* Zr3Cu2Zn in Fd-3m: rSCAN V/N 17.3 A^3/atom
* SrSbSe2F in P4/nmm, +2.4% biaxial strain in the (001) plane: SevenNet-l3i5+D3(BJ) (machine-learned potential) V/N 24.3 A^3/atom
* anatase-type ZrO2: optB88-vdW V/N 14.6 A^3/atom; vs observed: ZrO2 (P21/c): volume = 11.73 Å³/atom (298 K, diffraction)
* In3Ga3AlSb7 in R3m: LAK V/N 33.7 A^3/atom
* Cs2Pt3S2Se2 in Fmm2, +1.5% uniaxial strain along [100]: SevenNet-l3i5 (machine-learned potential) V/N 30.2 A^3/atom
* RuIn3 in P4_2/mnm, -1.5% uniaxial strain along [110]: DFT-PBE V/N 23.0 A^3/atom
* InTaS2Se2 in Pm: PBE+D3(BJ) V/N 23.4 A^3/atom
* Au, at 5 GPa: EAM (force field) V/N 17.4 A^3/atom; vs observed: Au (Fm-3m) at ambient pressure: volume = 16.88 Å³/atom (293 K, diffraction)